Relaxed structures from a DFT study of Nb on B's site in BAs (F-43m)

They can include metastable forms and reference structures, such as a clean host or a free molecule. Learned potentials proposed many of the starting structures, and made any amorphous part.

A periodic cell (As27B26Nb, charge +2), relaxed in r2SCAN with forces of up to 0.32 eV/Å left:
54
Lattice="-7.1767 0 7.1767 0 7.1767 7.1767 -7.1767 7.1767 0" pbc="T T T"
B -4.816 4.817 0.013
Nb -0.519 0.53 0.589
B -4.763 2.382 2.384
B -7.123 4.697 2.441
B -2.379 4.76 2.385
B -4.692 7.117 2.445
As -3.574 3.574 3.567
As -5.966 5.965 3.582
As -8.335 8.339 3.587
B -7.134 2.427 4.712
B -2.378 2.38 4.75
B -2.428 7.127 4.712
B -4.817 0.019 4.815
B -9.559 4.783 4.782
B -4.769 4.766 4.769
B -0.014 4.819 4.815
B -7.149 7.151 4.784
B -4.782 9.561 4.783
As -10.73 8.355 5.949
As -8.352 10.732 5.949
As -5.97 3.586 5.959
As -8.361 5.971 5.968
As -3.589 5.968 5.958
As -5.97 8.362 5.968
B -4.7 2.44 7.104
B -2.438 4.703 7.104
B -7.153 4.78 7.157
B -9.548 7.169 7.168
B -4.779 7.154 7.157
B -7.167 9.549 7.168
As -8.348 3.594 8.34
As -10.733 5.961 8.35
As -3.595 8.353 8.339
As -5.973 5.974 8.358
As -8.361 8.362 8.359
As -5.963 10.737 8.351
As -10.759 10.761 8.368
As -12.807 8.52 8.52
As -8.518 12.818 8.51
B -4.784 4.788 9.563
B -7.167 7.169 9.553
B -14.318 9.577 9.571
B -9.551 9.554 9.56
B -9.575 14.328 9.566
As -8.358 5.964 10.734
As -5.965 8.362 10.736
As -10.75 8.367 10.766
As -13.14 10.802 10.794
As -8.364 10.754 10.764
As -10.798 13.146 10.793
As -8.496 8.491 12.864
As -10.796 10.798 13.137
As -13.26 13.268 13.245
B -9.586 9.584 14.318

A periodic cell (As27B26Nb), relaxed in r2SCAN with forces of up to 0.14 eV/Å left:
54
Lattice="-7.1767 0 7.1767 0 7.1767 7.1767 -7.1767 7.1767 0" pbc="T T T"
B -2.407 4.769 2.407
B -4.777 7.175 2.428
B -7.18 9.575 2.428
As -3.607 3.568 3.588
As -6 5.975 3.582
As -8.378 8.354 3.582
B -9.585 4.773 4.813
B -4.79 4.797 4.77
B -7.186 7.168 4.795
B -2.439 7.151 4.801
B -9.552 9.563 4.767
B -4.796 9.561 4.806
B -7.204 11.923 4.806
Nb -6.021 1.155 6.015
As -5.942 3.724 6.033
As -8.383 5.972 5.991
As -3.608 5.957 5.986
As -10.624 8.41 6.035
As -5.993 8.362 5.989
As -8.398 10.747 5.986
B -7.203 4.789 7.216
B -9.562 7.151 7.22
B -4.801 7.163 7.189
B -7.192 9.555 7.188
B -2.429 9.559 7.196
B -11.866 9.652 7.235
B -9.585 11.946 7.191
B -4.796 11.93 7.197
As -8.357 13.165 8.311
As -8.386 3.565 8.381
As -10.787 5.968 8.382
As -5.997 5.968 8.383
As -8.388 8.359 8.384
As -3.599 8.36 8.38
As -10.739 10.796 8.444
As -5.994 10.755 8.381
As -13.151 8.378 8.481
B -7.228 7.128 9.545
B -4.788 9.566 9.536
B -9.57 9.547 9.606
B -11.988 11.964 9.608
B -7.201 11.957 9.566
B -9.57 14.332 9.563
As -6.013 8.347 10.57
As -8.399 5.959 10.79
As -10.772 8.361 10.795
As -13.173 10.761 10.797
As -8.385 10.773 10.776
As -10.763 13.147 10.777
B -4.833 7.16 11.876
B -7.234 9.504 11.877
As -10.781 10.754 13.175
As -8.526 8.245 13.281
As -13.306 13.014 13.308

A periodic cell (As27B26Nb, atomic moments summing to 1.2 μB), relaxed in r2SCAN with forces of up to 0.25 eV/Å left:
54
Lattice="-7.1767 0 7.1767 0 7.1767 7.1767 -7.1767 7.1767 0" pbc="T T T"
B -2.404 4.774 2.408
B -4.781 7.165 2.436
B -7.19 9.573 2.436
As -3.601 3.577 3.594
As -5.998 5.967 3.59
As -8.386 8.356 3.59
B -4.78 4.805 4.779
B -7.188 7.167 4.799
B -2.437 7.157 4.798
B -9.547 9.574 4.777
B -4.796 9.559 4.803
B -7.198 11.923 4.804
Nb -6.049 1.127 6.048
As -5.986 3.73 5.989
As -8.385 5.97 5.992
As -3.6 5.964 5.991
As -10.625 8.369 5.988
As -5.992 8.362 5.99
As -8.392 10.753 5.99
B -7.211 4.798 7.217
B -9.557 7.145 7.217
B -4.798 7.166 7.19
B -11.915 9.619 7.214
B -7.189 9.556 7.191
B -2.43 9.568 7.19
B -4.788 11.926 7.192
B -9.58 11.95 7.196
As -8.357 13.163 8.341
As -8.386 3.567 8.382
As -10.787 5.969 8.383
As -5.995 5.97 8.383
As -8.386 8.36 8.384
As -3.594 8.361 8.38
As -10.762 10.77 8.416
As -5.994 10.757 8.383
As -13.207 8.324 8.515
B -4.779 9.574 9.547
B -7.213 7.142 9.562
B -9.581 9.544 9.594
B -11.989 11.952 9.595
B -7.202 11.955 9.573
B -9.571 14.331 9.569
As -5.996 8.361 10.616
As -8.389 5.966 10.791
As -10.777 8.357 10.787
As -13.176 10.756 10.79
As -8.394 10.77 10.761
As -10.763 13.139 10.761
B -4.76 7.15 11.907
B -7.228 9.588 11.911
B -9.586 11.947 11.986
As -8.52 8.29 13.235
As -10.781 10.753 13.174
As -13.261 13.016 13.261

A periodic cell (As27B26Nb, charge -2), relaxed in r2SCAN with forces of up to 0.23 eV/Å left:
54
Lattice="-7.1767 0 7.1767 0 7.1767 7.1767 -7.1767 7.1767 0" pbc="T T T"
B -2.41 4.763 2.39
B -4.794 7.178 2.414
B -7.18 9.558 2.416
As -3.605 3.571 3.588
As -5.982 5.967 3.595
As -8.386 8.371 3.597
B -9.582 4.775 4.81
B -4.758 4.807 4.792
B -2.442 7.145 4.79
B -7.185 7.168 4.798
B -9.549 9.588 4.791
B -4.797 9.558 4.799
B -7.199 11.921 4.797
Nb -6.021 1.178 5.986
As -8.382 5.97 5.994
As -3.586 5.959 5.994
As -5.991 8.363 5.993
As -10.629 8.466 6.044
As -8.393 10.768 5.993
As -5.857 3.73 6.061
B -7.186 4.784 7.194
B -9.568 7.167 7.199
B -4.795 7.162 7.194
B -7.191 9.56 7.194
B -2.432 9.556 7.172
B -11.834 9.691 7.239
B -4.793 11.926 7.168
B -9.556 11.973 7.232
As -8.38 3.558 8.359
As -10.792 5.973 8.362
As -6 5.958 8.381
As -13.214 8.321 8.448
As -8.396 8.357 8.382
As -3.593 8.362 8.39
As -5.989 10.764 8.386
As -8.327 13.207 8.377
As -10.728 10.797 8.473
B -7.236 7.117 9.533
B -9.561 9.557 9.622
B -4.798 9.558 9.562
B -11.978 11.969 9.621
B -7.198 11.953 9.596
B -9.581 14.332 9.6
As -6.044 8.322 10.579
As -8.4 5.95 10.772
As -10.777 8.35 10.78
As -13.181 10.756 10.782
As -8.363 10.752 10.793
As -10.789 13.169 10.798
B -4.894 7.085 11.906
B -7.337 9.424 11.885
As -8.536 8.28 13.192
As -10.777 10.754 13.173
As -13.278 13.008 13.23

A periodic cell (As27B26Nb, charge -2, atomic moments summing to 1.2 μB), relaxed in r2SCAN with forces of up to 0.24 eV/Å left:
54
Lattice="-7.1767 0 7.1767 0 7.1767 7.1767 -7.1767 7.1767 0" pbc="T T T"
B -4.766 2.414 2.404
B -7.175 4.787 2.431
B -9.564 7.177 2.427
As -3.565 3.612 3.596
As -5.969 5.994 3.588
As -8.36 8.386 3.586
B -7.16 2.433 4.802
B -9.559 4.796 4.804
B -4.798 4.788 4.789
B -11.911 7.205 4.796
B -7.167 7.188 4.799
B -9.564 9.558 4.791
B -4.774 9.584 4.812
As -5.959 3.594 5.989
As -8.362 5.993 5.994
As -3.708 5.95 6.023
Nb -1.145 6.009 5.997
As -10.755 8.401 5.989
As -5.97 8.386 5.997
As -8.43 10.634 6.054
B -9.558 2.427 7.183
B -11.928 4.801 7.183
B -7.162 4.795 7.192
B -9.558 7.194 7.193
B -4.788 7.195 7.214
B -11.966 9.566 7.216
B -7.158 9.564 7.217
B -9.648 11.877 7.28
As -13.199 8.331 8.323
As -8.361 3.591 8.385
As -10.762 5.993 8.387
As -5.965 5.997 8.387
As -8.356 8.39 8.387
As -3.56 8.383 8.379
As -10.804 10.739 8.425
As -5.97 10.797 8.378
As -8.387 13.135 8.485
B -7.132 7.226 9.548
B -9.557 4.797 9.55
B -11.963 7.21 9.576
B -14.32 9.569 9.577
B -9.558 9.575 9.604
B -11.961 11.973 9.609
As -8.336 6.025 10.604
As -10.763 8.377 10.776
As -5.957 8.399 10.782
As -13.159 10.772 10.78
As -8.354 10.772 10.787
As -10.757 13.179 10.784
B -7.034 4.896 11.875
B -9.511 7.274 11.892
As -8.297 8.507 13.212
As -10.756 10.778 13.179
As -13.006 13.252 13.205

A periodic cell (As27B26Nb, charge -4), relaxed in r2SCAN with forces of up to 0.28 eV/Å left:
54
Lattice="-7.1767 0 7.1767 0 7.1767 7.1767 -7.1767 7.1767 0" pbc="T T T"
B -2.409 4.771 2.402
B -4.795 7.179 2.427
B -7.179 9.559 2.427
As -3.608 3.571 3.595
As -5.986 5.966 3.588
As -8.391 8.37 3.588
B -9.581 4.772 4.81
B -4.779 4.801 4.8
B -7.189 7.168 4.799
B -2.432 7.163 4.804
B -9.556 9.577 4.8
B -4.796 9.559 4.802
B -7.196 11.917 4.801
Nb -6.004 1.165 5.969
As -5.933 3.709 6.004
As -8.39 5.969 6.002
As -3.591 5.958 5.987
As -10.651 8.428 5.998
As -5.991 8.366 5.998
As -8.397 10.764 5.987
B -7.186 4.785 7.204
B -9.575 7.178 7.198
B -4.796 7.161 7.193
B -7.195 9.561 7.194
B -2.423 9.552 7.183
B -4.798 11.93 7.182
B -9.562 11.97 7.219
B -11.909 9.639 7.296
As -8.326 13.211 8.329
As -8.38 3.56 8.376
As -10.796 5.979 8.375
As -5.997 5.961 8.389
As -8.393 8.357 8.388
As -3.591 8.366 8.389
As -10.738 10.786 8.41
As -5.989 10.767 8.389
As -13.136 8.405 8.498
B -7.212 7.143 9.553
B -9.573 9.56 9.609
B -4.797 9.557 9.56
B -11.965 11.955 9.605
B -7.216 11.96 9.589
B -9.571 14.32 9.589
As -6.016 8.335 10.625
As -8.391 5.965 10.776
As -10.773 8.346 10.78
As -8.366 10.742 10.792
As -13.184 10.759 10.777
As -10.784 13.166 10.789
B -4.901 7.006 11.897
B -7.326 9.478 11.919
As -8.513 8.297 13.194
As -10.773 10.755 13.185
As -13.229 13.009 13.179

A periodic cell (As27B26Nb, charge -3, atomic moments summing to 0.6 μB), relaxed in r2SCAN with forces of up to 0.33 eV/Å left:
54
Lattice="-7.1767 0 7.1767 0 7.1767 7.1767 -7.1767 7.1767 0" pbc="T T T"
B -2.409 4.767 2.393
B -4.793 7.182 2.417
B -7.175 9.562 2.42
As -3.607 3.571 3.593
As -5.984 5.97 3.591
As -8.385 8.371 3.592
B -9.582 4.774 4.815
B -4.766 4.806 4.798
B -2.442 7.146 4.797
B -7.185 7.17 4.798
B -9.549 9.588 4.797
B -4.797 9.558 4.801
B -7.2 11.918 4.799
Nb -6.023 1.179 5.957
As -8.382 5.97 5.996
As -3.59 5.957 5.992
As -5.992 8.364 5.997
As -10.643 8.469 6.034
As -8.395 10.77 5.993
As -5.861 3.714 6.059
B -7.179 4.78 7.196
B -9.574 7.175 7.195
B -4.795 7.161 7.195
B -7.194 9.562 7.194
B -2.429 9.552 7.176
B -4.798 11.927 7.175
B -9.558 11.974 7.232
B -11.85 9.678 7.287
As -8.379 3.557 8.364
As -10.795 5.976 8.365
As -6 5.958 8.383
As -8.395 8.357 8.384
As -3.594 8.364 8.392
As -5.991 10.765 8.389
As -8.328 13.213 8.356
As -13.153 8.386 8.463
As -10.721 10.801 8.456
B -7.227 7.123 9.537
B -9.563 9.562 9.619
B -4.802 9.556 9.565
B -11.97 11.966 9.617
B -7.207 11.96 9.593
B -9.577 14.327 9.597
As -6.043 8.326 10.601
As -8.398 5.954 10.773
As -10.773 8.349 10.782
As -8.367 10.75 10.793
As -13.182 10.759 10.783
As -10.785 13.169 10.796
B -4.921 7.016 11.9
B -7.379 9.4 11.866
As -8.53 8.283 13.185
As -10.777 10.753 13.181
As -13.243 13.008 13.188

A periodic cell (As27B26Nb, charge -1, atomic moments summing to 0.6 μB), relaxed in r2SCAN with forces of up to 0.40 eV/Å left:
54
Lattice="-7.1767 0 7.1767 0 7.1767 7.1767 -7.1767 7.1767 0" pbc="T T T"
B -2.407 4.77 2.408
B -4.782 7.177 2.427
B -7.18 9.573 2.428
As -3.606 3.571 3.59
As -5.994 5.969 3.585
As -8.383 8.36 3.585
B -4.785 4.799 4.78
B -7.187 7.167 4.795
B -2.437 7.157 4.8
B -9.551 9.569 4.777
B -4.795 9.561 4.803
B -7.197 11.928 4.808
Nb -6.04 1.138 6.019
As -5.943 3.728 6.03
As -8.385 5.97 5.992
As -3.601 5.957 5.987
As -10.624 8.405 6.023
As -5.992 8.362 5.989
As -8.397 10.755 5.987
B -7.204 4.793 7.212
B -9.56 7.152 7.215
B -4.798 7.163 7.19
B -11.884 9.645 7.225
B -7.191 9.557 7.19
B -2.428 9.56 7.185
B -4.794 11.93 7.185
B -9.58 11.951 7.204
As -8.348 13.171 8.322
As -8.386 3.565 8.377
As -10.788 5.971 8.378
As -5.998 5.966 8.383
As -8.389 8.358 8.384
As -3.594 8.363 8.381
As -10.749 10.782 8.434
As -5.989 10.758 8.381
As -13.185 8.349 8.48
B -7.223 7.132 9.546
B -4.786 9.566 9.541
B -9.571 9.55 9.607
B -11.984 11.961 9.607
B -7.202 11.954 9.573
B -9.57 14.329 9.569
As -6.012 8.345 10.578
As -8.393 5.964 10.788
As -10.773 8.356 10.789
As -13.177 10.762 10.793
As -8.374 10.76 10.778
As -10.773 13.157 10.778
B -4.817 7.164 11.892
B -7.238 9.509 11.895
B -9.583 11.949 11.983
As -10.777 10.757 13.172
As -8.525 8.252 13.264
As -13.305 13.017 13.3

A periodic cell (As27B26Nb, charge -1, atomic moments summing to 1.8 μB), relaxed in r2SCAN with forces of up to 0.15 eV/Å left:
54
Lattice="-7.1767 0 7.1767 0 7.1767 7.1767 -7.1767 7.1767 0" pbc="T T T"
B -2.403 4.775 2.405
B -4.784 7.164 2.44
B -7.189 9.569 2.439
As -3.604 3.576 3.595
As -5.998 5.966 3.588
As -8.389 8.358 3.589
B -4.789 4.798 4.785
B -7.188 7.168 4.799
B -2.439 7.156 4.799
B -9.557 9.569 4.784
B -4.796 9.559 4.802
B -7.196 11.916 4.799
Nb -6.039 1.141 6.05
As -5.996 3.711 5.984
As -8.385 5.97 5.991
As -3.6 5.96 5.989
As -10.646 8.362 5.984
As -5.993 8.363 5.992
As -8.395 10.758 5.99
B -7.207 4.794 7.216
B -9.561 7.149 7.215
B -4.797 7.165 7.191
B -7.191 9.56 7.19
B -2.433 9.564 7.193
B -4.788 11.921 7.192
B -9.575 11.959 7.207
B -11.915 9.614 7.272
As -8.345 13.195 8.319
As -8.385 3.561 8.384
As -10.792 5.97 8.384
As -5.993 5.969 8.385
As -8.385 8.361 8.384
As -3.596 8.359 8.387
As -10.747 10.784 8.403
As -5.999 10.762 8.387
As -13.153 8.377 8.525
B -7.212 7.144 9.564
B -9.583 9.55 9.592
B -4.789 9.568 9.556
B -11.981 11.949 9.593
B -7.215 11.968 9.568
B -9.568 14.32 9.571
As -6.001 8.357 10.643
As -8.39 5.965 10.789
As -10.775 8.353 10.785
As -13.179 10.755 10.784
As -8.393 10.772 10.755
As -10.76 13.141 10.757
B -7.279 9.585 11.917
B -11.947 14.256 11.92
B -9.586 11.945 11.985
As -8.52 8.316 13.202
As -10.779 10.751 13.177
As -13.206 13.009 13.196

A periodic cell (As27B26Nb, charge +1, atomic moments summing to 0.6 μB), relaxed in r2SCAN with forces of up to 0.62 eV/Å left:
54
Lattice="-7.1767 0 7.1767 0 7.1767 7.1767 -7.1767 7.1767 0" pbc="T T T"
B -2.4 4.777 2.408
B -4.777 7.164 2.433
B -7.19 9.575 2.432
As -3.6 3.577 3.589
As -6.002 5.972 3.586
As -8.381 8.353 3.585
B -2.37 2.395 4.764
B -9.588 4.771 4.816
B -4.782 4.804 4.767
B -7.187 7.168 4.796
B -2.438 7.15 4.8
B -4.797 9.559 4.805
B -7.204 11.92 4.804
As -5.968 3.727 5.998
As -8.383 5.973 5.988
As -3.607 5.962 5.989
As -10.625 8.388 6
As -5.993 8.362 5.987
As -8.393 10.747 5.99
Nb -6.05 1.128 6.055
B -7.207 4.792 7.216
B -9.561 7.147 7.218
B -4.801 7.166 7.187
B -11.896 9.624 7.213
B -7.19 9.554 7.187
B -2.429 9.567 7.202
B -9.588 11.945 7.186
B -4.789 11.927 7.204
As -8.367 13.156 8.338
As -8.386 3.569 8.385
As -10.784 5.968 8.386
As -5.994 5.971 8.38
As -8.385 8.362 8.381
As -3.6 8.356 8.378
As -10.752 10.784 8.432
As -5.999 10.753 8.381
As -13.178 8.35 8.511
B -4.776 9.576 9.538
B -4.817 4.78 9.598
B -7.216 7.141 9.555
B -9.578 9.539 9.596
B -7.199 11.954 9.569
B -9.573 14.336 9.566
As -5.996 8.366 10.598
As -8.389 5.967 10.791
As -10.776 8.361 10.793
As -13.173 10.756 10.794
As -8.402 10.777 10.764
As -10.758 13.134 10.765
B -4.784 7.157 11.9
B -7.219 9.565 11.892
As -10.784 10.751 13.176
As -8.524 8.271 13.263
As -13.274 13.009 13.282

A periodic cell (As64B63Nb, charge +2), relaxed in r2SCAN with forces of up to 0.12 eV/Å left:
128
Lattice="-9.5689 0 9.5689 0 9.5689 9.5689 -9.5689 9.5689 0" pbc="T T T"
B -4.803 4.804 0.008
B -7.223 7.226 0.028
Nb -0.567 0.574 0.568
B -4.781 2.396 2.397
B -7.167 4.775 2.399
B -2.395 4.784 2.396
B -4.773 7.168 2.398
B -9.531 7.08 2.477
B -7.078 9.534 2.479
As -3.584 3.587 3.585
As -5.974 5.976 3.588
As -8.364 8.364 3.61
As -10.747 10.747 3.608
B -4.801 0.005 4.802
B -7.166 2.4 4.773
B -2.397 2.396 4.781
B -9.555 4.783 4.786
B -4.78 4.783 4.78
B -0.007 4.803 4.803
B -11.964 7.173 4.803
B -7.167 7.167 4.791
B -2.397 7.168 4.773
B -9.556 9.556 4.8
B -4.784 9.555 4.785
B -7.175 11.964 4.802
As -5.973 3.589 5.974
As -8.37 5.98 5.981
As -3.587 5.976 5.974
As -10.766 8.37 5.991
As -5.981 8.37 5.981
As -13.154 10.76 5.98
As -8.371 10.765 5.992
As -10.761 13.153 5.98
B -9.531 2.476 7.081
B -2.478 9.534 7.079
B -7.226 0.027 7.227
B -4.773 2.399 7.166
B -11.963 4.8 7.176
B -7.166 4.793 7.167
B -2.397 4.775 7.166
B -14.375 7.193 7.194
B -9.563 7.178 7.177
B -4.791 7.166 7.167
B -0.027 7.226 7.224
B -11.96 9.571 7.181
B -7.177 9.564 7.177
B -9.571 11.96 7.181
B -4.802 11.964 7.176
B -7.194 14.374 7.195
As -8.362 3.609 8.363
As -10.765 5.991 8.37
As -5.979 5.979 8.371
As -13.158 8.377 8.376
As -8.372 8.373 8.373
As -3.609 8.363 8.364
As -15.528 10.77 8.366
As -10.765 10.764 8.376
As -5.991 10.764 8.372
As -13.153 13.155 8.371
As -8.377 13.157 8.378
As -10.768 15.531 8.366
B -7.082 2.475 9.531
B -2.475 7.082 9.531
B -9.554 4.801 9.554
B -4.784 4.782 9.556
B -11.959 7.181 9.57
B -7.176 7.177 9.563
B -14.345 9.575 9.575
B -9.568 9.569 9.569
B -4.799 9.555 9.557
B -11.96 11.962 9.568
B -7.18 11.96 9.572
B -9.574 14.347 9.574
As -10.747 3.612 10.748
As -3.608 10.747 10.748
As -13.152 5.981 10.76
As -8.369 5.991 10.765
As -15.528 8.368 10.77
As -10.764 8.375 10.765
As -5.99 8.37 10.766
As -13.152 10.769 10.768
As -8.375 10.764 10.765
As -15.511 13.201 10.774
As -10.767 13.153 10.767
As -5.98 13.154 10.762
As -13.203 15.51 10.772
As -8.366 15.53 10.769
As -17.604 10.915 10.917
As -10.91 17.605 10.911
B -7.175 4.8 11.963
B -9.569 7.181 11.96
B -4.802 7.172 11.964
B -11.96 9.57 11.96
B -7.18 9.571 11.96
B -19.115 11.973 11.971
B -14.343 11.966 11.965
B -9.568 11.962 11.96
B -11.964 14.345 11.964
B -11.968 19.113 11.968
As -10.76 5.981 13.153
As -13.153 8.372 13.153
As -8.375 8.376 13.158
As -15.508 10.777 13.205
As -10.767 10.769 13.152
As -5.979 10.76 13.154
As -17.926 13.184 13.184
As -13.164 13.166 13.165
As -8.371 13.155 13.155
As -10.773 15.509 13.204
As -15.564 15.561 13.182
As -13.183 17.923 13.183
B -9.574 9.575 14.345
B -11.965 11.966 14.344
B -7.193 7.193 14.375
B -14.363 14.362 14.363
As -10.769 8.368 15.528
As -13.204 10.778 15.509
As -8.365 10.769 15.528
As -10.774 13.202 15.511
As -15.564 13.181 15.564
As -17.956 15.583 15.584
As -13.181 15.561 15.565
As -15.583 17.956 15.584
As -10.918 10.917 17.603
As -13.184 13.184 17.927
As -15.584 15.583 17.957
As -18.066 18.065 18.068
B -11.972 11.973 19.117

A periodic cell (As64B63Nb), relaxed in r2SCAN with forces of up to 0.17 eV/Å left:
128
Lattice="-9.5689 0 9.5689 0 9.5689 9.5689 -9.5689 9.5689 0" pbc="T T T"
B -4.784 2.4 2.386
B -7.176 4.799 2.377
B -7.173 9.562 2.418
B -9.576 11.975 2.418
As -3.589 3.594 3.585
As -5.982 5.99 3.581
As -8.378 8.36 3.591
As -10.778 10.766 3.593
B -7.151 2.423 4.735
B -4.766 0.003 4.764
B -2.386 2.403 4.78
B -9.562 4.792 4.775
B -4.783 4.798 4.777
B -11.954 7.177 4.777
B -7.176 7.189 4.778
B -9.567 9.575 4.78
As -5.981 3.604 5.971
As -8.371 6.002 5.961
As -3.586 5.989 5.978
As -10.761 8.377 5.973
As -5.979 8.377 5.978
As -13.139 10.768 5.961
As -8.37 10.767 5.976
As -10.761 13.164 5.977
B -4.746 2.422 7.144
B -7.154 4.846 7.145
B -9.624 2.477 7.205
B -11.956 4.781 7.181
B -2.38 4.801 7.171
B -14.328 7.152 7.177
B -9.568 7.185 7.174
B -4.779 7.188 7.175
B -11.955 9.573 7.17
B -7.174 9.575 7.173
B -2.429 9.566 7.157
B -9.564 11.966 7.17
As -15.412 10.737 8.319
Nb -8.406 1.177 8.395
As -8.361 3.807 8.409
As -10.78 6.002 8.373
As -5.965 6.001 8.367
As -13.142 8.364 8.365
As -8.37 8.378 8.368
As -3.588 8.364 8.373
As -10.759 10.768 8.366
As -5.976 10.767 8.369
As -13.139 13.174 8.366
As -8.369 13.16 8.367
As -10.761 15.561 8.374
B -7.167 2.529 9.588
B -9.607 4.85 9.609
B -4.772 4.798 9.56
B -11.964 7.185 9.569
B -7.175 7.185 9.567
B -14.328 9.549 9.573
B -9.566 9.573 9.565
B -4.778 9.575 9.566
B -11.954 11.967 9.56
B -7.172 11.966 9.562
B -2.433 11.98 9.583
B -9.563 14.36 9.56
B -11.94 16.769 9.584
As -10.726 18 10.742
As -10.77 3.59 10.767
As -13.159 5.984 10.762
As -8.374 6.002 10.779
As -15.56 8.377 10.756
As -10.761 8.374 10.761
As -5.974 8.377 10.758
As -13.144 10.767 10.759
As -8.368 10.768 10.757
As -3.596 10.766 10.782
As -15.508 13.174 10.784
As -10.758 13.163 10.756
As -5.98 13.162 10.76
As -13.141 15.56 10.755
As -8.379 15.557 10.763
As -18.006 10.701 10.879
B -11.961 4.792 11.959
B -7.179 4.786 11.959
B -14.356 7.185 11.953
B -9.569 7.181 11.96
B -4.776 7.179 11.952
B -11.96 9.568 11.952
B -7.172 9.572 11.953
B -14.339 11.948 11.968
B -9.564 11.965 11.95
B -11.955 14.357 11.954
B -9.587 16.758 11.952
B -11.956 19.127 11.958
As -8.367 8.357 13.136
As -10.765 10.764 13.139
As -5.963 10.769 13.138
As -8.37 13.174 13.135
As -15.535 15.541 13.144
As -10.758 15.553 13.148
As -13.144 17.943 13.145
As -10.763 5.984 13.155
As -13.158 8.375 13.152
As -15.547 10.763 13.158
As -17.94 13.16 13.161
As -13.142 13.154 13.155
B -9.564 4.785 14.344
B -11.958 7.184 14.35
B -9.584 9.535 14.306
B -14.357 9.573 14.346
B -16.743 11.963 14.349
B -14.346 14.347 14.348
B -16.742 16.728 14.334
B -11.955 11.95 14.35
As -8.298 10.691 15.365
As -13.167 10.763 15.536
As -15.544 13.154 15.544
As -10.763 13.167 15.532
As -17.935 15.534 15.531
As -13.139 15.536 15.54
As -15.482 17.89 15.498
As -10.764 8.377 15.55
B -7.077 9.525 16.601
B -14.35 11.963 16.741
B -16.739 14.351 16.737
B -19.128 16.722 16.715
As -13.165 13.163 17.942
As -15.536 15.535 17.935
As -17.927 17.845 17.923
As -10.917 10.705 18.01
B -14.352 14.356 19.132
B -16.728 16.721 19.127

A periodic cell (As64B63Nb, charge -2), relaxed in r2SCAN with forces of up to 0.25 eV/Å left:
128
Lattice="-9.5689 0 9.5689 0 9.5689 9.5689 -9.5689 9.5689 0" pbc="T T T"
B -7.17 9.564 2.411
B -9.57 11.963 2.41
As -3.585 3.588 3.579
As -5.981 5.984 3.58
As -8.369 8.358 3.585
As -10.778 10.766 3.585
B -2.385 2.393 4.778
B -4.784 4.787 4.777
B -7.178 7.185 4.777
B -9.566 9.571 4.772
As -5.977 3.588 5.97
As -8.364 5.993 5.96
As -3.586 5.984 5.975
As -10.761 8.375 5.971
As -5.976 8.373 5.973
As -13.144 10.771 5.961
As -8.372 10.765 5.97
As -10.763 13.162 5.972
B -4.74 2.414 7.147
B -7.152 4.833 7.144
B -11.963 4.789 7.173
B -2.383 4.794 7.174
B -14.348 7.174 7.173
B -9.566 7.179 7.169
B -4.778 7.187 7.175
B -11.959 9.571 7.169
B -7.174 9.573 7.168
B -2.422 9.571 7.154
B -9.565 11.965 7.168
B -9.566 16.713 7.15
Nb -8.402 1.17 8.406
As -8.361 3.768 8.373
As -10.773 5.99 8.371
As -5.964 5.993 8.36
As -13.146 8.363 8.37
As -8.37 8.376 8.364
As -3.584 8.365 8.366
As -15.369 10.778 8.389
As -10.762 10.767 8.364
As -5.976 10.766 8.365
As -13.143 13.173 8.359
As -8.371 13.163 8.364
As -10.771 15.557 8.366
B -7.084 2.471 9.534
B -9.587 4.825 9.585
B -4.778 4.793 9.564
B -11.959 7.179 9.56
B -7.175 7.179 9.56
B -14.312 9.548 9.587
B -9.567 9.571 9.561
B -4.777 9.573 9.56
B -11.959 11.963 9.56
B -7.174 11.966 9.559
B -2.424 11.974 9.557
B -9.566 14.364 9.56
B -7.162 16.716 9.553
B -11.941 16.768 9.584
As -13.144 15.562 10.749
As -10.701 18.012 10.719
As -10.758 3.575 10.75
As -13.156 5.98 10.756
As -8.377 5.99 10.767
As -15.558 8.374 10.75
As -10.764 8.373 10.758
As -5.977 8.376 10.754
As -13.146 10.76 10.768
As -8.37 10.768 10.755
As -3.587 10.766 10.769
As -15.536 13.17 10.772
As -10.761 13.162 10.754
As -5.977 13.162 10.756
As -8.371 15.556 10.765
As -18.057 10.639 10.874
B -11.953 4.78 11.945
B -14.358 7.182 11.947
B -4.782 11.962 11.947
B -7.179 14.36 11.946
B -9.587 16.759 11.947
B -11.952 19.119 11.949
B -7.181 4.79 11.96
B -9.567 7.178 11.951
B -4.779 7.18 11.953
B -11.961 9.572 11.951
B -7.176 9.571 11.953
B -14.349 11.956 11.96
B -9.568 11.963 11.952
B -11.958 14.36 11.952
As -10.763 5.978 13.148
As -13.159 8.372 13.148
As -8.378 8.361 13.138
As -10.778 10.759 13.137
As -5.967 10.77 13.139
As -13.155 13.158 13.147
As -8.367 13.17 13.139
As -15.549 15.553 13.149
As -10.755 15.556 13.143
As -13.15 17.951 13.143
As -15.547 10.757 13.151
As -17.947 13.157 13.15
B -9.559 4.781 14.341
B -11.958 7.18 14.347
B -7.177 7.176 14.343
B -9.6 9.54 14.299
B -14.356 9.575 14.344
B -4.776 9.572 14.34
B -16.744 11.962 14.341
B -11.966 11.958 14.343
B -7.157 11.979 14.307
B -14.352 14.355 14.346
B -9.567 14.36 14.342
B -11.959 16.748 14.342
As -8.382 10.741 15.359
As -10.764 8.372 15.548
As -13.164 10.759 15.533
As -15.549 13.156 15.539
As -10.77 13.168 15.529
As -17.944 15.54 15.531
As -13.154 15.551 15.543
As -15.531 17.942 15.53
B -7.153 9.529 16.672
B -14.351 11.964 16.734
B -9.581 12.013 16.679
B -16.742 14.356 16.734
As -13.164 13.163 17.937
As -15.541 15.542 17.937
As -10.887 10.695 18
As -17.983 17.816 17.967
B -14.352 14.355 19.12
